Computed values

According to HSE06@PBE, a 2D slab of 3R-gallium monoselenide (3-layer stack) has a theoretical energy band gap of 1.9 eV. In the lab, GaSe (R3m) shows a band gap of 3.5 eV (film, doped, 1 layer, 77 K, Scanning tunnelling spectroscopy).

At the r2SCAN level, monoclinic Hf₂ZrTiSi₄ (space group Pm) shows a DOS within ~0.4 eV of EF of 0.303 states/eV per atom.

At the HSE06@PBE level, a sheet of SiP (space group C2/m) (1 layer) shows an ionization potential (IP) of 6.2 eV.

According to MACE-MPA-0 (machine-learned potential), W at the Ti position (WTi) in trigonal HfZrTiN₃ (space group P3m1) (1-in-4 replacement) has a substitution energy E_sub of 3.1 eV.

According to SevenNet-0+D3(BJ) (machine-learned potential), cubic Cs₆TeSF₂ (space group Fm-3m) has a K0 of 18 GPa.

According to PBE, Ti3Mo4 (space group C2/m) has a DOS within ~0.2 eV of EF of 1.108 states/eV per atom.

At the r²SCAN+SOC level, a (1 1 0)-oriented orthorhombic ordered Ta₀.₅Nb₀.₅N surface (space group Cmc2₁) (8.2 Å slab) (remark: doubtful: it includes the strain energy of another functional's geometry) shows a surface energy γ of 3.1 J/m^2.

According to LDA, a sheet of InGaSeTe (space group R3m) (1 layer) (remark: doubtful) has an EA of 4.8 eV.

At the r2SCAN level, a (1 1 0)-oriented cubic BeNi surface (space group Pm-3m) (3.7 Å slab) shows a nearest-neighbor distance averaged over all atoms of 2.205 Å, a slab thickness d between the centres of the outermost atoms of 1.878 Å and a shortest interatomic distance of 2.205 Å.

According to LDA, a (1 0 0)-oriented tetragonal TaSiAs surface (space group P4/nmm) (5.2 Å slab) has a DOS within ~0.2 eV of EF of 0.814 states/eV per atom.

According to PBE, a (0 0 1)-oriented baddeleyite-type titanium(IV) oxide surface (7.5 Å slab) (remark: doubtful: the cells may differ in a second way, such as a distortion that only some of them made, so their differences needn't come from the stated change) has a surface energy γ of 0.5 J/m^2. As measured, TiO2 (rutile, P42/mnm) has a mean surface energy of 2.2 J/m² (calorimetry).

According to PBE, a (1 0 0)-oriented monoclinic niobium(IV) oxide surface (space group C2/m) (12.4 Å slab) has a nearest-neighbor distance averaged over all atoms of 1.925 Å, a slab thickness d between the centres of the outermost atoms of 11.97 Å and a shortest interatomic distance of 1.790 Å.

At the PBEsol level, monoclinic Ta₂WVO₈ (space group P2/m) (remark: doubtful: it includes the strain energy of another functional's geometry) shows a ΔEf of -2.4 eV per atom.

At the r2SCAN level, a neutral C vacancy (VC) in trigonal Nb₂WCN₂ (space group P3m1) (24 atoms/cell) shows a DOS within ~0.4 eV of EF of 0.320 states/eV per atom.

According to r2SCAN, Cu substituting for Cd (site 2 of 2) in CdZn2Se3 (space group P3m1) (1 in 6) (remark: doubtful: the moment doesn't fit the electron count, so bands are partly filled on this k-mesh) has a net μ_spin per cell of 0.555 Bohr magnetons and a highest spin magnetic moment among all atomic sites of 0.206 Bohr magnetons.

At the MACE-MPA-0 (machine-learned potential) level, In at the Si position (InSi) in cubic ordered Ta₃Ge₀.₅Si₀.₅ (space group Pm-3) (1-in-4 replacement) shows a substitution energy E_sub of 2.0 eV.